Simulation summary

We ran DFT (r2SCAN) on LiAgCrO4 (lithium silver chromium oxide) (I-4) and found that its E_form is -1.6 eV/atom.
We ran GAM on Mn3Fe7Ni2Pd2 (P4mm) and found that its calculated band gap Eg is 0.0 eV.
When LuMn2B6 (Immm) is calculated with PBEsol+DMFT, the largest paramagnetic-state d-shell local moment at long times is 0.619 μ_B, the largest instantaneous d-shell moment m_inst is 1.970 μ_B and the quasiparticle mass enhancement factor m*/mb is 1.747.
We ran CHGNet 0.3.0 (machine-learned potential) on AgAlGeO4 (I-4) (-2.4% biaxial strain in the (001) plane) and found that its volume per atom is 15 A^3/atom.
We ran G0W0+BSE on Ca2O6SbY (Fm-3m) and found that its reflectance R at λ = 589 nm is 10.46 % and its n(589 nm) is 1.956.
When W3MoO12 (I4mm) (at 9 GPa) is calculated with DFT (PBEsol), the volume per atom is 13 A^3/atom.
We ran GAM on BiInO8Sb2 (I-4) and found that its hole effective mass mh* harmonically averaged over directions is 1.783 m_e.
When α-quartz germanium dioxide (-2% uniaxial strain along [0001]) is calculated with DFT (r2SCAN), the calculated band gap Eg is 4.1 eV. Experimentally, unstrained GeO2 (hexagonal, quartz type, P3121) has a band gap of 6.6 eV.
We ran PET-OMAD-S (machine-learned potential) on BaCuPS4 (I-4) (+1.5% biaxial strain in the (001) plane) and found that its volume per atom is 25 A^3/atom.
When C22H24S2 (P-1) (at 2 GPa) is calculated with GW (G0W0 from r²SCAN), the calculated lowest direct band-gap energy E_dir is 4.278 eV.
When C5H9Br4Hg2NO2 (P1) is calculated with rVV10 (remark: doubtful: the cell isn't fully relaxed), the CBM effective mass is 0.73 m_e.
We ran PBEsol+DMFT on FeCoRuGe (iron cobalt ruthenium germanide) (P3m1) (P3m1 order with 67% unlike pairs) and found that its largest paramagnetic-state d-shell local moment at long times is 2.678 μ_B and its largest instantaneous d-shell moment m_inst is 2.862 μ_B.
We ran rVV10 on C32H30O8S2 (P-1) (at 2 GPa) (remark: without LO-TO splitting) and found that its highest optical phonon frequency at Γ is 3157 cm^-1.
We ran MACE-MPA-0 (machine-learned potential) on dimolybdenum nitride (P-31m) and found that its volume per atom is 12 A^3/atom. When Mo2N (I41/amd) is measured, the volume is 11.76 Å³/atom (diffraction).
When Na3NbSe2Te2 (Fmm2) is calculated with TM, the hole effective mass mh* harmonically averaged over directions is 0.515 m_e.
We ran DFT (r2SCAN) on intermetallic AgCu3 (C2/m) (+2.4% biaxial strain in the (001) plane, other dimensions held) and found that its mean density of states in a window of roughly ±0.2 eV centred on EF is 0.296 states/eV per atom, its avg. Fermi velocity vF is 10.44 10⁵ m/s, its E_strain is 12.61 meV per atom and its direction-averaged in-plane stress σip (positive for tension) is 6.392 GPa.